Calculated properties

AlCu [P-6m2], +2.4% biaxial strain in the (0001) plane; r²SCAN; lowest optical-branch frequency at the BZ center (negative for an imaginary mode) 181.8 cm^-1
TiZrC₂ [P6₃mc, no. 186]; PET-MAD-S 1.6 (machine-learned potential) (remark: without LO-TO splitting); ω_max(Γ) 678 cm^-1
SnZnO₂ [P4mm, no. 99], under an applied pressure of 1.5 GPa; r2SCAN+D3(BJ); theoretical band gap Eg 0.0 eV
MgZn7O8 [Pm]; GGA-PBEsol; electron effective mass m* 0.16 m_0
In₂ScAlN₄ [Pm, no. 6]; GGA-PBEsol; unit cell dimension a 5.858 angstrom; b-axis lattice constant 3.384 angstrom; lattice parameter c 5.932 angstrom; volumetric mass density 5.369 g/cm³; mean NN distance 2.001 angstrom; cell angle beta (conventional cell) 109.9 °
AuAg₃In₂ [P-6m2, no. 187], (0001) in-plane biaxial strain of +3.6%, no out-of-plane cell relaxation; DFT-LDA; density of states within about 0.2 eV of the Fermi energy 0.241 states/eV per atom
BeTeO4 [I-4]; GGA-PBEsol; bulk elastic modulus 22 GPa
Sn2GeSi [P3m1]; RPBE (remark: doubtful); second-order elastic constant C44 24.91 GPa; VRH Poisson's ratio 0.225; calculated Vickers hardness (empirical relation) 4.726 GPa; longitudinal sound speed in the polycrystalline material 4.331 km/s; S-wave velocity of the polycrystalline material 2.580 km/s; Debye temperature derived from elastic moduli 274.1 K
Zr₂Ta₂WRe [C2/m, no. 12]; GGA-PBEsol; mean Ta-site bond distance (CN = 6) 2.723 angstrom
Lu3NbO7 [Cmcm], on the lattice of La3NbO7; HSE06@PBE; theoretical direct gap Eg,dir 4.817 eV; vs expt.: unstrained Lu3NbO7 (alloy, Fm-3m): band gap 3.8 eV (absorption edge in optical transmission)
Ag₃Cu₃Sn₂ [R3m, no. 160]; SevenNet-l3i5 (machine-learned potential); heat of formation 0.1 eV per atom
Ca4PBiO [I4mm], +1% biaxial strain in the (100) plane, other dimensions held; HSE06@PBE; theoretical band gap Eg 1.9 eV